## TaCoBa2O6 [P4/mmm]
HSE03 results
magnetic moment per atom: 0.3 μ_B/atom

## AlNiF5 [C2/m], -0.8% (001) biaxial strain
PBEsol results
magnetic moment per atom: 0.0 μ_B/atom

## Mn2Ta2O7 [Fd-3m], spins ferromagnetic
r2SCAN results
magnetic moment per atom: 0.9 μ_B/atom

## ordered Cr2S1.5Se1.5 [R3], -0.8% [0001] uniaxial strain
LAK results
magnetic moment per atom: 0.0 μ_B/atom

## MnAgO2 [P63/mmc]
HSE03 results
magnetic moment per atom: 1.0 μ_B/atom

## Co3Ge2S2 [R-3m]
PBE results
magnetic moment per atom: 0.1 μ_B/atom

## double perovskite OsCaBa2O6
LDA results
magnetic moment per atom: 0.0 μ_B/atom

## VCdBaO4 [I4mm]
r2SCAN results
magnetic moment per atom: 0.1 μ_B/atom

## VTaS2Se2 [P3m1]
PBE+D3(BJ) results
magnetic moment per atom: 0.2 μ_B/atom

## PtMn [P4/mmm]
PBEsol results
remark: not the ground state
magnetic moment per atom: 2.2 μ_B/atom

## Pd9PtFe2 [P4/mmm]
PBE results
magnetic moment per atom: 0.8 μ_B/atom

## Cr2OSe [P-4m2], magnetic moments reversed on every other (100) plane
LDA results
magnetic moment per atom: 0.0 μ_B/atom

## MoVTe4 [P-6m2]
r²SCAN+rVV10 results
magnetic moment per atom: 0.2 μ_B/atom

## NiPdPtFe9 [Amm2], -4.5% (100) biaxial strain
PBEsol results
magnetic moment per atom: 2.0 μ_B/atom

## SrRuO3 [I4/mcm], -0.5% biaxial strain in the (001) plane
PBEsol results
magnetic moment per atom: 0.3 μ_B/atom
experiment: unstrained SrRuO3 (orthorhombic distorted perovskite (GdFeO3 type), Pnma): saturation moment per atom = 0.28 μB (high-field magnetization)

## Ba-122 (Fe2BaAs2)
optB88-vdW results
magnetic moment per atom: 0.0 μ_B/atom